Formula & Space group & Functional & E$_{f}$ [eV per atom] & experimental value \\
\hline
Ni$_{5}$Pt & No. 12 & DFT (r2SCAN) & -0.05 & - \\
TiPt6Zn5 & C2/m & DFT (r2SCAN) & -0.72 & - \\
Ba$_{6}$Sr$_{3}$Zn & No. 11 & DFT (r2SCAN) & 0.01 & - \\
Ni$_{2}$IrCu$_{2}$Zn$_{2}$ & No. 12 & DFT (r2SCAN) & -0.08 & - \\
SrCuW2O8 & P-1 & r²SCAN+U & -2.24 & - \\
KNa$_{2}$PO$_{3}$S & No. 8 & DFT (r2SCAN) & -2.07 & - \\
(I$_{2}$)(AsF$_{6}$) & No. 12 & r²SCAN+rVV10 & -1.79 & - \\
Rb$_{3}$Ag$_{2}$CrCl$_{9}$ & No. 164 & r²SCAN+U+rVV10 & -1.51 & - \\
Sr$_{2}$Pd$_{4}$Ga$_{3}$ & No. 64 & DFT (r2SCAN) & -0.72 & - \\
CsCdInTe$_{3}$ & No. 15 & r²SCAN+rVV10 & -0.79 & - \\
Ca$_{2}$CrZrO$_{6}$ & No. 14 & r²SCAN+U & -3.14 & - \\
Rb$_{3}$Ag$_{2}$NpBr$_{9}$ & No. 164 & r²SCAN+rVV10 & -1.46 & - \\
KEuPSe$_{4}$ & No. 62 & r²SCAN+rVV10 & -1.15 & - \\
Ba$_{4}$YRu$_{3}$O$_{12}$ & No. 8 & DFT (r2SCAN) & -2.40 & - \\
Y$_{2}$MgS$_{4}$ & No. 36 & DFT (r2SCAN) & -2.18 & - \\
CaAg2GeS4 & I222 & DFT (r2SCAN) & -0.82 & - \\
La2CoRuAl6 & Fm-3m & DFT (r2SCAN) & -0.48 & - \\
CrIr$_{3}$ & No. 194 & DFT (r2SCAN) & -0.21 & - \\
bixbyite Al2O3 & Ia-3 & DFT (r2SCAN) & -3.27 & Al2O3 (R-3c): formation enthalpy = -1675 kJ/mol (298.15 K) \\
Sr$_{8}$MgPd$_{2}$ & No. 12 & DFT (r2SCAN) & -0.20 & - \\
Ta7Nb3 & P21/m & DFT (r2SCAN) & 0.00 & - \\
Ti3Pd2Zn2 & R-3m & DFT (r2SCAN) & -0.40 & - \\
AcBiOS$_{2}$ & No. 129 & DFT (r2SCAN) & -1.93 & - \\
KLu(C$_{2}$O$_{4}$)$_{2}$·4H$_{2}$O & No. 88 & r²SCAN+rVV10 & -1.52 & - \\
Lu$_{3}$Ir$_{3}$Ga$_{8}$ & No. 71 & DFT (r2SCAN) & -0.69 & - \\
NaSb(CO$_{3}$)(SO$_{4}$) & No. 4 & DFT (r2SCAN) & -1.53 & - \\
Sc8Cu2Ag & C2/m & DFT (r2SCAN) & -0.07 & - \\
C$_{13}$H$_{16}$Br$_{2}$Zr & No. 2 & r²SCAN+rVV10 & -0.20 & - \\
Y$_{2}$Pd$_{2}$Ge & No. 15 & DFT (r2SCAN) & -0.94 & - \\
Li$_{2}$EuSi & No. 59 & DFT (r2SCAN) & -0.36 & - \\
CoZr$_{6}$Br$_{15}$ & No. 229 & r²SCAN+rVV10 & -1.55 & - \\
K$_{2}$Hf$_{2}$O$_{5}$ & No. 52 & DFT (r2SCAN) & -3.12 & - \\